First-principles data

PtSeTe (space group P3m1), (112̄0) face, slab thickness = 7.8 Å; DFT-PBE; γ_surf: 0.77 J/m2
HfZr3S8 (space group P-3m1), sheet, 2 layers; PBE+D3(BJ); electron affinity: 5.36 eV
InFe3O6 (space group R3); DFT-PBEsol; maximum atom-resolved spin moment: 3.751 Bohr magnetons
Hf2Ti4C3N3 (space group P1), neutral C vacancy (site 3 of 3), 24-atom cell, from the pure elements; DFT-PBEsol; formation energy: 1.12 eV
In₅GaN₆ (space group P31m), (101̄0) face, slab thickness = 10.4 Å; PET-OMAD-S (machine-learned potential); γ_surf: 1.45 J/m2
Ga₄PbSi (space group R3m); DFT (LDA); density of states N(E) averaged over approximately E_F ± 0.4 eV: 0.405 states/eV per atom
cubic GaAs, (110) face, slab thickness = 4.1 Å; HSE06@PBE; computed band gap: 2.12 eV; vs experimental value: bulk GaAs (F-43m): band gap 1.42 eV (300 K, bulk)
ordered Ge₂Sn₀.₅Si₀.₅N₄ (space group P1), neutral Si antisite on the Ge site (site 3 of 4), supercell of 28 atoms; PW91; computed widest DOS gap near the Fermi level E_F: 1.403 eV; computed HOMO-LUMO gap: 1.403 eV
TiPdSi₂ (space group Pmc2₁), (010) face, slab thickness = 4.8 Å; DFT-PBEsol; γ_surf: 1.45 J/m2
Cd2As3I (space group C2/c), (001) surface, 15.6 Å film; DFT-PBEsol; γ_surf: 0.58 J/m2
CoNiSi₂ (space group Pmn2₁), (010) face, slab thickness = 10.3 Å; DFT-PBEsol; computed band gap: 0.00 eV
SnGeSb2Se2Te3 (space group Cm), (010) surface, 11.8 Å film; rSCAN; electron affinity: 3.97 eV
BaHg (space group Pm3̄m), neutral missing Ba atom, supercell of 32 atoms; DFT-PBE; density of states N(E) averaged over approximately E_F ± 0.4 eV: 0.849 states/eV per atom
W2MoSi4Ge2 (space group C2); PW91; V/N: 14.3 Å3/atom
In4N2PSb (space group P1), neutral P vacancy, 32-atom cell, from the pure elements; DFT-r2SCAN; formation energy: -0.02 eV
BaSr₂Ti₃O₉ (space group P3̄m1), Ti-site Sb (site 1 of 2), on 1 of 9 sublattice sites; DFT-PBE; cell length a: 5.636 Å; c-axis lattice parameter: 6.894 Å; average distance from the dopant site to its 6 nearest neighbors: 1.993 Å; volume change per atom: 1.439 %
Li₄CdP₂ (space group R3̄m), (112̄0) face, slab thickness = 8.7 Å; PBE+D3(BJ); ionization potential: 4.22 eV
ordered Mg₀.₅Zn₀.₅Te (space group P3m1), (112̄0) face, slab thickness = 8.8 Å; HSE06@PBE; ionization potential: 6.07 eV
InGa2Al3P6 (space group Cm); DFT-PBE; formation energy per atom: -0.49 eV/atom
wurtzite SiGe (space group P63mc), (10-10) surface, 16.9 Å film, hydrogen-capped; DFT-PBEsol; electron affinity: 3.72 eV
BaAg2S2 (space group P-3m1); DFT-PBE; V/N: 24.5 Å3/atom; vs experimental value: volume 23.97 Å³/atom (diffraction)
pyrite-type MgF₂, F-site O, on 1 of 16 sublattice sites; HSE06@PBE (remark: doubtful); computed widest DOS gap near the Fermi level E_F: 4.320 eV; vs experimental value: undoped MgF2 (P42/mnm): band gap 12.4 eV (reflectance)
VWN₂ (space group Imm2); DFT-PBEsol; V/N: 9.3 Å3/atom
ordered ScTa₀.₅Nb₀.₅O₄ (space group Immm), (001) face, slab thickness = 10.3 Å; DFT-PBE; electron affinity: 4.94 eV
CdPbSSe (space group R3m), Cd-site Zn, on 1 of 7 sublattice sites; DFT-PBE; substitution energy E_sub: 0.25 eV
WMoC (space group P2₁2₁2); PET-MAD-S 1.6 (machine-learned potential); formation energy per atom: -0.10 eV/atom
ordered Ba₀.₅Sr₀.₅NbO₃ (space group P4/mmm); MS2; density of states N(E) averaged over approximately E_F ± 0.4 eV: 0.247 states/eV per atom
ordered In₀.₂₅Ga₀.₇₅Se₀.₆₂₅S₀.₃₇₅ (space group P3m1), neutral In antisite on the S site (site 2 of 3), supercell of 48 atoms; PBEsol+D3; computed widest DOS gap near the Fermi level E_F: 0.207 eV; computed HOMO-LUMO gap: 0.000 eV
Ga₃Al₂InSb₆ (space group Cm); DFT-r2SCAN (remark: doubtful: the cells may differ in a second way, such as a distortion that only some of them made, so their differences needn't come from the stated change); mean nearest-neighbour (NN) distance of aluminum for a coordination number of 5: 2.820 Å
MnNi₂Pd₃Ge₃ (space group Amm2); DFT-PBEsol; total magnetic moment per atom: 0.43 μB/atom
Pd4Se (space group P-421c), (001) surface, 8.5 Å film; PET-OMat-S (machine-learned potential); γ_surf: 1.06 J/m2
GeSc₂SeTe₃ (space group Imm2), (010) face, slab thickness = 8.6 Å; DFT-PBEsol; ionization potential: 4.27 eV